DFT results

Q: What does PBEsol give for MoP [P3m1]?
A: The lattice constant a is 3.210 Å and the lattice constant c is 3.175 Å.

Task: estimate the LDA result for Br substituting for Cl in CsCl [Pm-3m] (1 in 16).
Answer: lattice constant a 3.979 Å, mean distance from the doped site to its 8 nearest neighbours 3.491 Å and change in volume per atom 0.918 %

Q: What does r²SCAN give for α-BiB3O6 [C2]?
A: The lattice constant a is 7.129 Å, the lattice constant b is 5.030 Å and the lattice constant c is 6.544 Å.
In experiments on it, a = 7.116, b = 4.993, c = 6.508 Å (monoclinic, crystal structure from earlier work, on the paper's own axes).

Task: estimate the r²SCAN result for Ga5AlP3As3 [No. 6].
Answer: lattice constant a 6.814 Å, lattice constant b 3.933 Å and lattice constant c 9.626 Å